{"formula": "trigonal TiO₂", "sg": "P3₂21", "case": "(112̄0)-plane biaxial strain: -1.2%", "xc": "PET-OMAD-S (machine-learned potential)", "volume [Å³ per atom]": 19, "lab value": "unstrained TiO2 (P42/mnm): volume = 10.39 Å³/atom (300 K, diffraction)"}
{"formula": "monoclinic ZrCl₄", "sg": "P2/c", "xc": "PBE+D3(BJ)", "lattice constant a [Å]": 6.325, "lattice constant b [Å]": 7.407, "lattice constant c [Å]": 6.208, "density [g/cm³]": 2.809, "mean distance to the nearest neighbour [Å]": 2.395, "β of the conventional cell [°]": 108.7, "lab value": "a = 6.361, b = 7.407, c = 6.256 Å (X-ray diffraction, on the paper's own axes), density = 2.8 g/cm³ (298 K)"}
{"formula": "zinc-blende SiGe", "sg": "F-43m", "xc": "LDA", "calculated smallest direct gap [eV]": 2.135}
{"formula": "trigonal Zr₃Ta₃Al₂C₄", "sg": "P3m1", "xc": "r2SCAN", "calculated band gap [eV]": 0.0}